Calculated properties

TiS3 (P21/m); r2SCAN+rVV10; computed E_g^dir 0.51 eV; vs observed: band gap 0.9 eV (77 K, photocurrent spectroscopy)